1. rhombohedral Hf₂SrBaO₆ (No. 160): HISS (remark: doubtful) hole mass (harmonic mean over directions) 1.196 m_e
2. tetragonal ZnPtMnTi (No. 119): AM05 density of states within about 0.4 eV of the Fermi level 0.984 states/eV per atom, largest spin moment on one atom 2.548 μB
3. tetragonal AlHg₂LiSe₄ (No. 82): hybrid DFT (HSE06) energy of formation -0.77 eV per atom
4. trigonal W₃NbS₃Se₅ (No. 156), at 1 gigapascals: GFN1-xTB (tight binding) density of states within about 0.4 eV of the Fermi level 0.350 states/eV per atom
5. tetragonal V₃B₂ (No. 127), +0.8% isotropic strain within the (001) plane: SCAN reflectance at 589 nm 53.88 %, refractive index at 589 nm 3.622, extinction coefficient at 589 nm 3.170, refractive index at 193 nm 1.806, extinction coefficient at 193 nm 2.590
6. monoclinic Tl₄AsP₃S₈Se₈ (No. 5): DFT (PBEsol) volume 26.3 Å³ per atom
7. orthorhombic GaHg₂CsTe₄ (No. 23): DD-r²SCANH calculated band gap 2.22 eV
8. Co₃Nb₂Si Laves phase: DFT (PBEsol) (remark: doubtful: two programs disagree under PBEsol) density of states within about 0.4 eV of the Fermi level 1.121 states/eV per atom
9. trigonal Al₅Pt (No. 164): MS-PBEl density of states within about 0.2 eV of the Fermi level 0.386 states/eV per atom
10. rhombohedral Mn₃CrHf₂ (No. 166), ε_biax = +2.4% in the (101̄0) plane, all other strains zero: DFT (r2SCAN) (remark: doubtful) density of states within about 0.2 eV of the Fermi level 0.538 states/eV per atom, spin polarisation near the Fermi level 29.01 %, largest spin moment on one atom 2.549 μB
11. Ge2H8NO2P (P21/c): DFT (LDA) (remark: doubtful) hole mass (harmonic mean over directions) 3.989 m_e
12. Lu4FeZn3 (P4/mmm): DFT (PBEsol) calculated band gap 0.00 eV
13. orthorhombic Rh₅Pd₃Ta (No. 44): SevenNet-l3i5 (machine-learned potential) lowest optical phonon at the zone centre (negative if imaginary) 90.45 cm⁻¹
14. Ni2In-type SnMn₂ (No. 194), ↑↓↑↓ spin stacking of (112̄0) planes: vdW-DF-C09 net moment 0.00 μB per atom [lab value: SnMn2 (P63/mmc): saturation moment per atom = 0.9 μB]
15. tetragonal VMo₂Si₂ (No. 127), +1.2% isotropic strain within the (001) plane: DFT (LDA) density of states within about 0.2 eV of the Fermi level 0.861 states/eV per atom
16. LiZrIrSi (F-43m): MACE-MPA-0 (machine-learned potential) volume 14.8 Å³ per atom
17. orthorhombic zinc metastannate (ZnSnO₃) (No. 38): SOGGA mean electron mass 0.22 electron masses
18. triclinic C₆H₆N₄O₂ (No. 2), +1% isotropic strain within the (100) plane: HSE06+D3(BJ) (remark: doubtful) hole mass (harmonic mean over directions) 5.012 m_e
19. triclinic HfAg₂BaTeS₂Se (No. 1): DFT (PBEsol) mean electron mass 0.94 electron masses
20. hexagonal Cu₂Y₂S (No. 187): PET-OMat-S (machine-learned potential) elastic constant C44 21.10 GPa, Poisson's ratio (Hill average) 0.354, longitudinal speed of sound in a polycrystal 4.542 km/s, transverse speed of sound in a polycrystal 2.160 km/s, elastic Debye temperature 263.7 K
21. N (P21), at 2 GPa: B1WC calculated smallest direct gap 8.761 eV [lab value: N2 (Pa-3): optical gap = 8.5 eV (film, 6 K, VUV absorption)]
22. Ag6InGe (Fmmm): DFT (PBEsol) volume 17.4 Å³ per atom
23. tetragonal CuNi₆Fe (No. 123): DFT (PBEsol) (remark: without LO-TO splitting) top optical phonon 298 cm⁻¹
24. tetragonal CuCo₂Ti₃ (No. 123), +1.5% shear, axes [001] and [100]: LDA (VWN) calculated band gap 0.00 eV
25. Ta5VSi4 (P4/m): PET-OMat-S (machine-learned potential) volume 15.5 Å³ per atom
26. trigonal Pt₂TiS₂Se₄ (No. 164), +2% isotropic strain within the (0001) plane: rev-vdW-DF2 volume 20.9 Å³ per atom
27. tetragonal GaInCu₂Pd₄ (No. 139): rev-vdW-DF2 volume 14.7 Å³ per atom
28. monoclinic Mo₃CrV₈ (No. 12): DFT (r2SCAN) shortest distance from V to its first shell of neighbours 2.516 Å, longest distance from V to its first shell of neighbours 3.066 Å
29. trigonal AlGa₂N₃ (No. 156), ε_biax = +2% in the (0001) plane, all other strains zero: GW (G0W0@HSE06) calculated smallest direct gap 4.122 eV [lab value: AlGa2N3 (alloy, P63mc): band gap = 4.09 eV (film, photoluminescence peak)]
30. triclinic C₁₂H₁₂Cl₄AuN₂ (No. 2), at 2 gigapascals: DFT (r2SCAN) density of states within about 0.4 eV of the Fermi level 0.103 states/eV per atom
31. monoclinic Pb₂BaCs₂Te₄ (No. 12): hybrid DFT (HSE06) calculated band gap 1.37 eV
32. monoclinic AgCoLa₂ (No. 11), +0.75% uniaxial deformation along [010]: DFT (PBEsol) volume 24.1 Å³ per atom